TPSS gives RhAg [Pm3̄m, No. 221] a density of states within about 0.2 eV of the Fermi level of 0.992 states/eV per atom, a mean Fermi velocity of 3.850 10⁵ m/s, a spin polarisation near the Fermi level of -67.44 % and a largest spin moment on one atom of 1.034 μB.
optB88-vdW predicts that ordered W₀.₅Mo₀.₅SiC₂ [P3m1, No. 156] has a density of states within about 0.2 eV of the Fermi level of 0.401 states/eV per atom.
TM gives SrAuLiSi₂ [I4̄m2, No. 119] a density of states within about 0.2 eV of the Fermi level of 0.333 states/eV per atom.
vdW-DF3-opt2 gives Hg₃Sb₂I₂ [P1̄, No. 2] a density of states within about 0.2 eV of the Fermi level of 0.081 states/eV per atom.
SCAN predicts that RuIr [P4/mmm] has a density of states within about 0.2 eV of the Fermi level of 0.799 states/eV per atom and a mean Fermi velocity of 7.660 10⁵ m/s.
HSE06 gives CoNiAg [Imm2, No. 44] (same cell size and shape as CoNiCu) a density of states within about 0.2 eV of the Fermi level of 0.328 states/eV per atom, a spin polarisation near the Fermi level of -38.40 % and a largest spin moment on one atom of 2.224 μB.
optB86b-vdW gives D022 NbPd₃ [I4/mmm, No. 139] a density of states within about 0.2 eV of the Fermi level of 0.488 states/eV per atom and a mean Fermi velocity of 4.487 10⁵ m/s.
r2SCAN gives Nb₂Pt₃ [I4/mmm, No. 139] a density of states within about 0.2 eV of the Fermi level of 0.528 states/eV per atom, a shear modulus (Hill average) of 107.4 GPa, a Young's modulus (Hill average) of 280.9 GPa, an elastic constant C11 of 435.8 GPa, an elastic constant C12 of 100.7 GPa and an elastic constant C13 of 182.3 GPa.
mBEEF predicts that YHf₂N₃ [P3̄m1, No. 164] has a density of states within about 0.2 eV of the Fermi level of 0.236 states/eV per atom.
r2SCAN predicts that Ru2IrSi3 [P4/mmm] has a density of states within about 0.2 eV of the Fermi level of 0.490 states/eV per atom, a Drude plasma energy (mean over directions) of 5.439 eV, a Drude plasma energy (in the basal plane) of 5.547 eV, a Drude plasma energy (along c) of 5.217 eV, a resistivity times mean free path, ρλ (mean over directions) of 11.98 10⁻¹⁶ Ω m² and a resistivity times mean free path, ρλ (in the basal plane) of 10.71 10⁻¹⁶ Ω m².
HSE06 gives Mn₆N [P3̄1m, No. 162] (-1.6% biaxial strain parallel to (0001)) a density of states within about 0.2 eV of the Fermi level of 0.612 states/eV per atom, an energy relative to the unstrained cell of 7.329 meV/atom and a mean in-plane stress, positive in tension of -8.415 GPa.
PBEsol gives ScCuZn₂ [Fm3̄m, No. 225] a density of states within about 0.2 eV of the Fermi level of 0.370 states/eV per atom, a mean Fermi velocity of 5.588 10⁵ m/s, a Drude plasma energy (mean over directions) of 4.731 eV and a resistivity times mean free path, ρλ (mean over directions) of 13.52 10⁻¹⁶ Ω m².
As measured, unstrained SrMnGe (P4/nmm) has an ordered moment of 3.29 μB (for Mn, at a low temperature, by neutron diffraction). AM05 predicts that SrMnGe [P4/nmm, No. 129] ([001] axis strained uniaxially by +1%) has a density of states within about 0.2 eV of the Fermi level of 0.644 states/eV per atom, a spin polarisation near the Fermi level of -33.98 % and a largest spin moment on one atom of 2.249 μB.
PBEsol predicts that ordered Rb₀.₅Na₀.₅TlSi [P4mm, No. 99] (remark: doubtful) has a density of states within about 0.2 eV of the Fermi level of 0.267 states/eV per atom.
LAK predicts that ordered W₀.₅Mo₀.₅Ru₂Ag [Amm2, No. 38] has a density of states within about 0.2 eV of the Fermi level of 0.916 states/eV per atom.
vdW-DF3-opt1 predicts that IrCu2Al [F-43m] has a density of states within about 0.2 eV of the Fermi level of 0.354 states/eV per atom, a mean Fermi velocity of 7.260 10⁵ m/s, an elastic constant C11 of 186.6 GPa, an elastic constant C12 of 201.4 GPa and an elastic constant C44 of 108.7 GPa.
HSE06 gives In5N2PAs2 [R3m] (+2.4% biaxial strain in the (0001) plane) a density of states within about 0.2 eV of the Fermi level of 0.058 states/eV per atom, an energy relative to the unstrained cell of 10.44 meV/atom and a mean in-plane stress, positive in tension of 3.071 GPa.
TM predicts that In₂GaN₂As [P3m1, No. 156] has a density of states within about 0.2 eV of the Fermi level of 0.194 states/eV per atom.
LDA predicts that HfAlSi [P-62m] has a density of states within about 0.2 eV of the Fermi level of 0.622 states/eV per atom.
LDA gives MgZr₃N [Pmmm, No. 47] ([100] axis strained uniaxially by -2.4%) a density of states within about 0.2 eV of the Fermi level of 0.669 states/eV per atom.
optB86b-vdW gives In₃AlN₃Sb [Cm, No. 8] a density of states within about 0.2 eV of the Fermi level of 0.053 states/eV per atom.
LDA gives A15 Ta₃Au ([001] axis strained uniaxially by -0.5%) a density of states within about 0.2 eV of the Fermi level of 1.426 states/eV per atom.
r2SCAN predicts that ordered MoSi₀.₅Ge₀.₅ [Cmmm, No. 65] has a density of states within about 0.2 eV of the Fermi level of 0.772 states/eV per atom and a mean Fermi velocity of 5.620 10⁵ m/s.
rev-vdW-DF2 gives Ti4ZnInO2 [P-6m2] a density of states within about 0.2 eV of the Fermi level of 0.687 states/eV per atom.
r2SCAN predicts that La₄RuZn [Cmmm, No. 65] has a density of states within about 0.2 eV of the Fermi level of 1.373 states/eV per atom, a Drude plasma energy (mean over directions) of 2.574 eV and a resistivity times mean free path, ρλ (mean over directions) of 19.88 10⁻¹⁶ Ω m².
rMS-RPBEl gives Gd3As2Bi [P-3m1] a density of states within about 0.2 eV of the Fermi level of 0.227 states/eV per atom, a spin polarisation near the Fermi level of 14.69 % and a largest spin moment on one atom of 6.861 μB.
TM gives Ga₃PAs₂ [I4/mmm, No. 139] a density of states within about 0.2 eV of the Fermi level of 0.498 states/eV per atom.
AM05 gives YRh₂PtB [P4/mmm, No. 123] a density of states within about 0.2 eV of the Fermi level of 0.056 states/eV per atom.
HSE06 predicts that Ga₄N₂PAs [R3m, No. 160] (same cell size and shape as Al₄N₂PAs) has a density of states within about 0.2 eV of the Fermi level of 0.057 states/eV per atom.
BEEF-vdW predicts that TiNbGe [Pmmn, No. 59] has a density of states within about 0.2 eV of the Fermi level of 0.673 states/eV per atom.
r2SCAN predicts that AlZrZnSn [Pmmm, No. 47] has a density of states within about 0.2 eV of the Fermi level of 0.432 states/eV per atom, a mean Fermi velocity of 6.286 10⁵ m/s, a Drude plasma energy (mean over directions) of 6.171 eV and a resistivity times mean free path, ρλ (mean over directions) of 10.84 10⁻¹⁶ Ω m².
r2SCAN gives W2CuPt [P4/mmm] (remark: doubtful) a density of states within about 0.2 eV of the Fermi level of 0.770 states/eV per atom and a mean Fermi velocity of 3.863 10⁵ m/s.